First-principles data

Hf$_3$Ge$_3$N$_8$ [R3]; PET-OMat-S (machine-learned potential); elastic constant C44 64.60 GPa; Poisson's ratio (Hill average) 0.307; longitudinal speed of sound in a polycrystal 4.860 km/s; transverse speed of sound in a polycrystal 2.566 km/s; elastic Debye temperature 363.0 K
Na5Cl4Br [I4/mmm]; DFT (PBEsol); lowest optical phonon at the zone centre (negative if imaginary) 42.52 cm⁻¹; mean electronic relative permittivity 2.639
Co$_7$Cu [P4/mmm], -1% biaxial strain in the (001) plane; DFT (PBE); lattice constant a 2.467 Å; lattice constant c 14.36 Å; density 9.044 g/cm³; mean distance to the nearest neighbour 2.465 Å; shortest distance from Co to its first shell of neighbours 2.464 Å; longest distance from Co to its first shell of neighbours 2.572 Å
PtGe$_3$Se$_3$Te [P4/mmm], +2% uniaxial strain along [110]; BLYP (remark: doubtful); density of states within about 0.2 eV of the Fermi level 0.226 states/eV per atom
ordered Sn$_{0.25}$Si$_{0.25}$Ge$_{0.5}$ [P-4m2], +3.6% uniaxial strain along [001]; PET-MAD-S 1.6 (machine-learned potential); volume 25.3 Å³ per atom
GaLiSe$_2$ [R3m], +1.2% shear strain between [1-100] and [0001]; PET-OMAD-S (machine-learned potential); lowest optical phonon at the zone centre (negative if imaginary) 51.27 cm⁻¹
SnPdIn$_2$ [P3m1]; DFT (PBE); volume 23.9 Å³ per atom
VSe$_2$, 2D form; DFT (r2SCAN); magnetic moment 0.36 μB per atom
Nb$_2$GaInS$_4$Se$_4$, 2D form, on the lattice of ScInNb2S4Se4; PW91; electron affinity 5.47 eV
fcc Ag; optB86b-vdW; volume 17.1 Å³ per atom; vs experiment: volume 16.87 Å³/atom (diffraction)
Pb$_2$Zr$_2$Ca [P4/nmm]; DFT (PBEsol); density 7.606 g/cm³; mean distance to the nearest neighbour 3.021 Å; lattice constant a 4.440 Å; lattice constant c 14.11 Å; mean distance from the Zr site to its first shell of neighbours 3.064 Å
AuCuSi4Sn4 [C2]; DFT (PBE); mean distance from the Si site to its first shell of neighbours 3.130 Å
ordered Mg$_{0.25}$Cd$_{0.75}$O [P3m1], -0.5% uniaxial strain along [0001]; DFT-LDA; energy relative to the unstrained cell 0.086 meV/atom; uniaxial stress, positive in tension -0.358 GPa
SnRbCsF$_6$ [P3m1]; DFT (PBEsol); lattice constant a 6.180 Å; lattice constant c 4.911 Å; density 4.611 g/cm³; mean distance to the nearest neighbour 2.216 Å
Ga$_3$InAs$_3$Sb [Amm2], +1.5% shear strain between [010] and [100]; SevenNet-0 (machine-learned potential) (remark: without LO-TO splitting); highest zone-center phonon 210 cm⁻¹
CuPt-type In$_{0.5}$Al$_{0.5}$P, -1.2% biaxial strain in the (0001) plane; DFT (PBEsol); electron effective mass 0.31 electron masses